Simulation summary

crystal & space group & system & method & remark & result & experiment \\
\hline
Cs2Sn2BrCl5 & I4/mmm & - & SevenNet-0 (machine-learned potential) & - & incompressibility 21 GPa & - \\
rhombohedral Li₂NbO₆Ta & R3 & same cell size and shape as Li₂NbBiO₆ & DFT-LDA & - & hole eff. mass (directional harmonic avg.) 1.892 mₑ & - \\
monoclinic O₂Si & C2 & strained +3.6% in shear between [100] and [010] & PBE0@PBE & - & calculated smallest valence-to-conduction band gap at the same k-point 8.301 eV & unstrained O2Si (P42/mnm): optical gap 8.75 eV (single crystal, 290 K, optical absorption threshold) \\
CaCdFe5Zn5 & P3m1 & - & GGA-PBEsol & - & magnetization M 0.9 μB per atom & - \\
Cd4S3Se & P-43m & +2% uniaxial strain along [110], other dimensions held & GGA-PBE & - & electron effective mass m* 0.09 mₑ & - \\
orthorhombic B₃NP₂ & Imm2 & (100)-plane biaxial strain: +3% & DFT-LDA & - & calculated smallest valence-to-conduction band gap at the same k-point 0.712 eV & - \\
rhombohedral Ga₂Li₂Se₃Te & R3m & - & PBE+D3(BJ) & - & ΔEf -0.4 eV per atom & - \\
rhombohedral FePt & R3̄m & - & DFT-LDA & - & magnetization M 1.5 μB per atom & FePt (P4/mmm): net moment 1.7 μB/atom \\
tetragonal AlGaIn₂N₄ & P4̄m2 & - & B3PW91 & - & calculated smallest valence-to-conduction band gap at the same k-point 2.095 eV & - \\
Ca3ScCoO6 & R-3c & - & r2SCAN meta-GGA & - & largest atomic spin magnetic moment 0.000 μ_B & - \\
trigonal Co₂W & P3̄m1 & - & GGA-PBE & doubtful & volume 13 Å³ per atom & - \\
rhombohedral NbSi₂Ta & R3̄m & at a pressure of 12 GPa & r2SCAN meta-GGA & - & volume 16 Å³ per atom & - \\
rhombohedral GeSi & R3̄m & - & GGA-PBE & - & incompressibility 74 GPa & - \\
CuO & P42/mmc & -0.75% biaxial strain in the (001) plane & GGA-PBE & - & lattice parameter a 2.935 angstrom; cell parameter along the c axis 5.209 angstrom; crystal density 5.887 g/cm³; mean nearest-neighbour distance 1.962 angstrom; smallest first-neighbour distance of copper 1.962 angstrom; distance from Cu to its farthest first-shell neighbor 1.962 angstrom & unstrained CuO (monoclinic, C2/c): density 6.4 g/cm³ (298 K) \\
hexagonal AlInN₂ & P6̄m2 & - & r2SCAN meta-GGA & doubtful & ΔEf -0.5 eV per atom & - \\
macedonite (O₃PbTi) & - & - & GW (G₀W₀@LDA) & - & calculated Eg 3.2 eV & - \\
cubic GaMn & Pm3̄m & - & GGA-PBEsol & - & magnetization M 0.9 μB per atom & - \\
tetragonal O₅V₂ & I4/mmm & - & MACE-MPA-0 (machine-learned potential) & - & volume 16 Å³ per atom & O5V2 (Pmmn): volume 12.80 Å³/atom (292 K, diffraction) \\
Sc2TaBiN4 & P-6m2 & +1.5% uniaxial strain along [1-100] & GGA-PBE & - & volume 12 Å³ per atom & - \\
monoclinic GeSi₄Sn₃ & Cm & - & HSE06 hybrid DFT & - & calculated Eg 0.6 eV & - \\
hexagonal LiNbO₂ & P6₃/mmc & (112̄0)-plane biaxial strain: +1% & optB88-vdW & - & hole eff. mass (directional harmonic avg.) 0.674 mₑ & - \\
antiperovskite InLa₃N & - & - & GGA-PBE & - & crystal density 6.676 g/cm³; mean nearest-neighbour distance 2.782 angstrom; lattice parameter a 5.139 angstrom; avg. NN distance at the N site (6 neighbors) 2.569 angstrom & density 6.821 g/cm³ (cubic, calculated from X-ray lattice parameter), a = 5.102 Å (single crystal, single-crystal diffraction) \\
triclinic Al₂O₅Sn & P1̄ & - & GGA-PBE & - & volume 11 Å³ per atom & - \\
rhombohedral MgO & R3̄m & (0001)-plane biaxial strain: +0.5% & rSCAN & - & calculated Eg 4.8 eV & unstrained MgO (rock-salt, Fm-3m): band gap 8.0 eV (approximate value) \\